Simulation summary

[DFT (PBEsol)] monoclinic Hf4Pt3Co in Pm: bulk modulus B = 186 GPa
[r²SCAN+rVV10] ZnMn2SnO6 in R3, spins ferromagnetic: conduction-band effective mass = 0.76 m_e
[MACE-MPA-0 (machine-learned potential)] hexagonal RbVBr3 in P6_3/mmc, uniaxially strained by -0.75% along [1-100]: volume per atom = 32.7 Å^3/atom; vs experiment: unstrained RbVBr3 (P63/mmc): volume 29.85 Å³/atom (diffraction)
[r²SCAN+SOC] KYS2 in R-3m: hole effective mass mh* harmonically averaged over directions = 0.623 m_e
[optPBE-vdW] trigonal Hf2RhCu3Al2 in P3m1: theoretical band gap = 0.00 eV
[PET-MAD-S 1.6 (machine-learned potential)] trigonal Cd5MgSSe5 in P3m1 (remark: without LO-TO splitting): top zone-centre optical mode = 319 cm-1
[DFT (r2SCAN)] Co3Ni5B8 in Cm (remark: doubtful: the average over energy may be far from the value at the Fermi level itself, and can even change the other way): density of electronic states g(E) within roughly 0.4 eV on either side of the Fermi level = 0.469 states/eV per atom
[hybrid DFT (HSE06)] monoclinic Cd2SnS3 in C2/m, C2/m configuration (remark: doubtful: it includes the strain energy of another functional's geometry): formation energy per atom = -0.54 eV per atom
[DFT (r2SCAN)] rhombohedral BaZnC2O6 in R-3m: crystal density = 4.380 g/cm^3, average distance from each atom to its closest neighbor = 1.528 angstrom, unit cell dimension a = 5.027 angstrom, c-axis length = 16.77 angstrom, average distance from the Zn site to its 6 nearest neighbors = 2.073 angstrom
[DFT (PBEsol)] inverse Heusler Fe2CoGe, uniaxially strained by +1% along [001]: magnetic moment = 1.26 μB per atom; vs experiment: unstrained Fe2CoGe (F-43m): saturation moment per atom 1.35 μB (polycrystal, 5 K, SQUID magnetometry at 5 T)
[GAM] tetragonal HfTaO4 in P4/nmm (remark: doubtful: the average over energy may be far from the value at the Fermi level itself, and can even change the other way): density of electronic states g(E) within roughly 0.4 eV on either side of the Fermi level = 0.699 states/eV per atom
[DFT (PBEsol)] orthorhombic Ag2MnGaSe4 in Fmm2: volume per atom = 24.0 Å^3/atom
[PBEsol+DMFT] trigonal Fe6CN2 in P-31m: largest local d moment surviving at long times in the paramagnet = 0.994 μB, largest instantaneous d-shell magnetic moment = 2.032 μB, quasiparticle mass renormalisation = 2.493
[DFT (PBEsol)] antifluorite magnesium methanide, biaxial ε∥ = -2.25%, (001) plane: volume per atom = 12.7 Å^3/atom
[DFT (r2SCAN)] Cu3Au-type PdCu3, uniaxially strained by +2% along [001]: volume per atom = 12.5 Å^3/atom; vs experiment: unstrained PdCu3 (Pm-3m): volume 12.56 Å³/atom (diffraction)
[vdW-DF2] tetragonal MgCoPb in P4/nmm: formation energy per atom = 0.23 eV per atom
[hybrid DFT (HSE06)] monoclinic Nb2P3 in C2/m: theoretical band gap = 0.00 eV
[WC] tetragonal LaAgAuGa2 in P4/nmm, constrained to the LaRhAuGa2 lattice: density of electronic states g(E) within roughly 0.2 eV on either side of the Fermi level = 0.603 states/eV per atom
[DFT (PBEsol)] tetragonal CoAl8 in I4/mmm (remark: without LO-TO splitting): top zone-centre optical mode = 362 cm-1
[DFT (r2SCAN)] cubic MnNbZn4 in F-43m: crystal density = 7.724 g/cm^3, average distance from each atom to its closest neighbor = 2.637 angstrom, unit cell dimension a = 7.061 angstrom, average distance from the Mn site to its 16 nearest neighbors = 2.959 angstrom
[B1WC] Mg2RuH6 in Fm-3m, +1% uniaxial strain along [111]: theoretical band gap = 4.40 eV
[TPSSh] trigonal CdZn2SeTe2 in P3m1: volume per atom = 28.8 Å^3/atom
[DFT (r2SCAN)] Ta4VMn5 in P4/mmm, -1% biaxial strain in the (001) plane: volume per atom = 13.4 Å^3/atom
[r²SCAN-L] tetragonal NbRh2Zn in I4/mmm, applied [001]–[110] shear of +3.6%: density of electronic states g(E) within roughly 0.2 eV on either side of the Fermi level = 0.396 states/eV per atom, mean magnitude of the group velocity on the Fermi surface = 5.366 10⁵ m/s, strain energy per atom = 6.071 meV/atom, shearing stress = 3.628 GPa
[HISS] tetragonal CuFeBi in P4/nmm, uniaxially strained by +0.8% along [001]: density of electronic states g(E) within roughly 0.2 eV on either side of the Fermi level = 0.214 states/eV per atom, near-EF spin polarization = 19.44 %, maximum site-projected spin moment = 3.051 μB
[r²SCAN+D3(BJ)] monoclinic SnGeBi4Te8 in Cm, uniaxially strained by +1.5% along [010]: strain energy per atom = 1.133 meV/atom, uniaxial tensile stress (negative in compression) = 0.738 GPa
[DFT (PBEsol)] rhombohedral CsNa2Au3Sb2 in R-3m (remark: without LO-TO splitting): top zone-centre optical mode = 195 cm-1
[DFT (r2SCAN)] hexagonal barium iridium trioxide in P6_3/mmc: density of electronic states g(E) within roughly 0.2 eV on either side of the Fermi level = 0.474 states/eV per atom
[PET-MAD-S 1.6 (machine-learned potential)] rhombohedral InTlF6 in R-3, constrained to the BiTlF6 lattice: Hill-averaged shear modulus GH = 20.60 GPa, VRH Young's modulus = 41.71 GPa, elastic constant C11 = 29.76 GPa, elastic constant C12 = -10.52 GPa, elastic constant C13 = 12.47 GPa, elastic constant C33 = 82.65 GPa
[optB86b-vdW] tetragonal MoPt5 in P4/mmm (remark: doubtful: it includes the strain energy of another functional's geometry): formation energy per atom = -0.17 eV per atom
[DFT-LDA] AlB2-type niobium diboride: density of electronic states g(E) within roughly 0.2 eV on either side of the Fermi level = 0.329 states/eV per atom, mean magnitude of the group velocity on the Fermi surface = 8.341 10⁵ m/s
[hybrid DFT (HSE06)] monoclinic In3Al3As4Sb2 in Cm: theoretical band gap = 0.64 eV